1. La$_{2}$Ir$_{4}$GeSn$_{3}$ (P$\bar{4}$m2, no. 115): r2SCAN atomic volume 21 Å^3/atom
2. Mn$_{6}$BGe$_{2}$ (P$\bar{6}$2m, no. 189), under uniaxial strain of +0.5% in the [11$\bar{2}$0] direction: PBEsol atomic volume 11 Å^3/atom
3. HfFe3PtNi (Pmm2), at 2.5 GPa: PBEsol atomic volume 13 Å^3/atom
4. FeCoNi$_{3}$ (R3m, no. 160): r2SCAN atomic volume 11 Å^3/atom
5. PbGe2Si5 (Pmm2), at 2 GPa: r2SCAN atomic volume 22 Å^3/atom
6. CO$_{2}$ (P4$_{2}$/mnm, no. 136), under 2 GPa: r2SCAN+D3(BJ) atomic volume 12 Å^3/atom [experiment: CO2 (Pa-3) at ambient pressure: volume = 14.82 Å³/atom (150 K, diffraction)]
7. C$_{4}$Cl$_{4}$S$_{3}$ (P$\bar{1}$, no. 2), under 1 GPa: LDA atomic volume 18 Å^3/atom [experiment: C4Cl4S3 (P-1) at ambient pressure: volume = 21.18 Å³/atom (180 K, diffraction)]
8. Cu$_{2}$Ag$_{7}$ (P$\bar{3}$1m, no. 162), under 3 GPa: PBEsol atomic volume 15 Å^3/atom
9. RbAgC2 (P42/mmc): PBEsol atomic volume 26 Å^3/atom
10. MgPb$_{2}$SSe$_{2}$ (Cmc2$_{1}$, no. 36): PBEsol atomic volume 26 Å^3/atom
11. Zr$_{2}$VN$_{3}$ (Immm, no. 71), under uniaxial strain of -0.5% in the [100] direction: SevenNet-0 (machine-learned potential) atomic volume 11 Å^3/atom
12. Nb$_{3}$MoRu$_{2}$ (P4/mmm, no. 123), under uniaxial strain of -0.75% in the [001] direction: r2SCAN atomic volume 16 Å^3/atom
13. C$_{51}$H$_{33}$Cl$_{3}$O$_{4}$S$_{4}$ (P1, no. 1), under 2 GPa: r2SCAN+D3(BJ) (remark: doubtful: the cell isn't fully relaxed) atomic volume 10 Å^3/atom [experiment: C51H33Cl3O4S4 (P1) at ambient pressure: volume = 11.00 Å³/atom (150 K, diffraction)]
14. NbO$_{2}$ (C2/m, no. 12): vdW-DF3-opt2 atomic volume 14 Å^3/atom [experiment: NbO2 (I41/a): volume = 11.68 Å³/atom (diffraction)]
15. Nb4InAlC2 (P-6m2): LDA atomic volume 15 Å^3/atom
16. CClAs (I4mm, no. 107): r2SCAN+D3(BJ) atomic volume 34 Å^3/atom
17. Ca$_{3}$GeO (Imma, no. 74): MACE-MPA-0 (machine-learned potential) atomic volume 22 Å^3/atom [experiment: Ca3GeO (Pm-3m): volume = 21.14 Å³/atom (diffraction)]
18. CaYCo2Ga (Imm2): LDA atomic volume 17 Å^3/atom
19. Mg$_{3}$VNi$_{4}$ (R$\bar{3}$m, no. 166): r2SCAN atomic volume 13 Å^3/atom
20. FeMnPtPd$_{2}$Ni$_{3}$ (Pm, no. 6): HSE06 (remark: doubtful: the cell isn't fully relaxed) atomic volume 14 Å^3/atom
21. tetragonal spinel ZnV$_{2}$O$_{4}$, under biaxial strain of +2% in the (100) plane: MACE-MPA-0 (machine-learned potential) atomic volume 11 Å^3/atom [experiment: unstrained ZnV2O4 (Fd-3m): volume = 10.62 Å³/atom (diffraction)]
22. Ta$_{2}$GaC MAX phase, under 4 GPa: PBEsol atomic volume 14 Å^3/atom
23. SnPt$_{4}$S$_{10}$ (C2/m, no. 12), under 6 GPa: rev-vdW-DF2 atomic volume 17 Å^3/atom
24. Cd$_{3}$PbSe$_{4}$ (Pm$\bar{3}$m, no. 221): r2SCAN atomic volume 25 Å^3/atom
25. Ca2HfO4 (I4/mmm): PBEsol atomic volume 14 Å^3/atom
26. Ta$_{6}$FeBi$_{2}$ (P$\bar{6}$2m, no. 189): r2SCAN atomic volume 19 Å^3/atom
27. HfTiFe$_{3}$P$_{2}$ (R3m, no. 160): MACE-MPA-0 (machine-learned potential) atomic volume 13 Å^3/atom
28. Co$_{5}$Ag$_{3}$ (P3m1, no. 156), without spin polarization: r2SCAN atomic volume 13 Å^3/atom
29. Ta2Cr (I4/mmm), +0.5% uniaxial strain along [110]: MACE-MPA-0 (machine-learned potential) atomic volume 16 Å^3/atom
30. Sn$_{2}$PtS$_{3}$Se$_{3}$ (P3m1, no. 156), under uniaxial strain of +1% in the [1$\bar{1}$00] direction: MACE-MPA-0+D3(BJ) (machine-learned potential) atomic volume 23 Å^3/atom
31. Ni$_{2}$O$_{3}$ (Cmcm, no. 63): SevenNet-0 (machine-learned potential) atomic volume 9 Å^3/atom
32. wurtzite InP (P6$_{3}$mc, no. 186): PET-OMat-S (machine-learned potential) atomic volume 26 Å^3/atom [experiment: InP (F-43m): volume = 25.27 Å³/atom (diffraction)]